KNO3 phase IV (Pnma): calculated and measured properties

Volume: calculated: r2SCAN 14 Å³/atom; PBEsol+D3 15.02 Å³/atom; LDA 13.86 Å³/atom; PET-MAD-S 1.6+D3(BJ) (machine-learned potential) 15.02 Å³/atom; r2SCAN+rVV10 14.84 Å³/atom; PET-OMAD-S (machine-learned potential) 15.7 Å³/atom | lab: 15.96 Å³/atom (298 K, diffraction)
Shear modulus: calculated: r2SCAN 12.9 GPa | lab: 7.17 GPa
Young's modulus: calculated: r2SCAN 32.4 GPa | lab: 18.9 GPa
Poisson's ratio: calculated: r2SCAN 0.26 | lab: 0.32